First-principles data

crystal  symmetry  case  functional  remark  result  observed
Y2InGaS6  P-6m2  -  r2SCAN  -  volume 24 Å^3/atom  -
Mg3SnO4  Cmmm  -  r2SCAN  -  volume 11 Å^3/atom  -
L10 MnGa  P4/mmm  at 6 GPa  LDA  -  lowest optical phonon frequency at Γ (imaginary shown as negative) 212.9 1/cm  -
Cd2ZnTe3  I-4m2  -3% uniaxial strain along [001]  r2SCAN  -  volume 32 Å^3/atom  -
ordered ZnS0.2Te0.8  R3m  -  LDA  -  direction-averaged hole mass m_h (harmonic mean) 0.193 m₀  -
ordered RuGe0.25Si0.75  R3  -  LDA  doubtful: it includes the strain energy of another functional's geometry  formation energy -0.6 eV/atom  -
NbWMo  P3m1  -2% biaxial strain in the (0001) plane  PBEsol  -  volume 16 Å^3/atom  -
In3GaTeSe3  P3m1  +2% uniaxial strain along [11-20]  PBE+D3(BJ)  -  volume 30 Å^3/atom  -
MgCd2Cu2HgO6  Cm  -  r2SCAN  -  net magnetization 0.2 Bohr magnetons per atom  -
PtNiGeSi  P21/m  +1.5% uniaxial strain along [010]  AM05  -  volume 14 Å^3/atom  -
Bi2RuFeO6  R3  +2% biaxial strain in the (0001) plane  vdW-DF-cx  -  net magnetization 0.4 Bohr magnetons per atom  -
DyPtBi  F-43m  +2.4% biaxial strain in the (001) plane  PBEsol  -  volume 25 Å^3/atom  -
AlBN2  P3m1  -2% biaxial strain in the (0001) plane  PBEsol  -  lowest optical phonon frequency at Γ (imaginary shown as negative) 299.3 1/cm; direction-averaged optical dielectric constant 4.951  -
Ba2FeNbO6  P4/mmm  +3% uniaxial strain along [100], other dimensions held  CHGNet 0.3.0 (machine-learned potential)  not the ground state  strain energy per atom 9.058 meV atom⁻¹; uniaxial tensile stress (negative in compression) 6.793 GPa  -
FeCo9  Amm2  -3% uniaxial strain along [010], other dimensions held  PBE  -  calculated energy gap 0.0 eV  -
GeSnO3  Amm2  -  PBE  -  formation energy -1.2 eV/atom  -
ordered TiGe0.5Si1.5  C2  -4.5% biaxial strain in the (001) plane  PBEsol  -  N(E) within ~0.2 eV of E_F 0.376 states/eV per atom; strain energy per atom 71.40 meV atom⁻¹; mean in-plane stress σ_∥ (positive = tensile) -19.26 GPa  -
RbI  -  sheet  LDA  -  electron affinity χ 1.3 eV  -
ordered Ge0.8Si0.2  Imma  -3% biaxial strain in the (010) plane, other dimensions held  PBEsol  -  strain energy per atom 24.78 meV atom⁻¹; mean in-plane stress σ_∥ (positive = tensile) -6.337 GPa  -
TiNiSi2  P4/mmm  -  MACE-MPA-0 (machine-learned potential)  without LO-TO splitting  highest phonon wavenumber at q = 0 (without LO–TO splitting) 339 1/cm  -
SnSe2  -  freestanding sheet  PBEsol  -  electron affinity χ 5.2 eV  -
GaN  -  +5.4% shear strain between [0001] and [11-20]  GW (G0W0 from PBE)  -  calculated energy gap 2.6 eV  unstrained GaN (2H, P63mc): band gap 3.5 eV (2 K, gap at Gamma)
MgSnN2  R3m  on the lattice of MgGeN2  HSE06  -  calculated energy gap 1.5 eV  unstrained MgSnN2 (alloy, Fm-3m): band gap 2.3 eV
InGa3Al2N6  P3m1  -  GW (G0W0 from PBE)  -  calculated energy gap 1.9 eV  -